Calculated properties

Within DFT-PBE, fluorite-type magnesium difluoride is found to have a calculated band gap of 6.4 eV. Experiment gives MgF2 (P42/mnm) a band gap of 12.2 eV.
Within PW91, PbSnO3 (lead metastannate) (R3c) is found to have a calculated band gap of 1.7 eV. As measured, PbSnO3 (Fd-3m) has a band gap of 2.8 eV (powder, UV-vis diffuse reflectance).
Cu4BrCl3 (P-43m) was studied in GFN1-xTB (tight binding), where its calculated band gap equals 1.8 eV.
The (010) surface of Ta2O5 (Cmmm) (6.5 Å film) was studied in PBE0@PBE, where its calculated band gap equals 4.5 eV. In the lab, bulk Ta2O5 (phase not stated) shows a band gap of 4.0 eV (approximate).
Within DFT-PBEsol, the (110) face of TiCs2Cl4Br2 (Imm2) (slab thickness = 6.0 Å) is found to have a calculated band gap of 1.9 eV.
Ti2N2O (Cmc21) was studied in DFT-r2SCAN, where its calculated band gap equals 2.3 eV.
The (110) face of zinc-blende cadmium(II) telluride (F-43m) (slab thickness = 6.9 Å) was studied in HSE06@PBE, where its calculated band gap equals 2.2 eV. In the lab, bulk CdTe (F-43m) shows a band gap of 1.5 eV (bulk).
Within PBE0, In4SeS3 (Pm) is found to have a calculated band gap of 2.0 eV.
antiperovskite InTi3N was studied in DFT-HSE06, where its calculated band gap equals 0.0 eV.
Sn3O4 (P42/mbc) was studied in optB86b-vdW, where its calculated band gap equals 1.4 eV. Experimentally, Sn3O4 (phase not stated) has an optical gap of 2.62 eV (hydrothermally grown microspheres).
GaInP2 (P3m1) was studied in DFT (LDA), where its calculated band gap equals 0.5 eV. When GaInP2 (alloy, F-43m) is measured, the band gap is 1.9 eV (295 K).
The (010) surface of Ba2SrSi6 (C2/m) (8.0 Å film) was studied in DFT (LDA), where its calculated band gap equals 0.0 eV.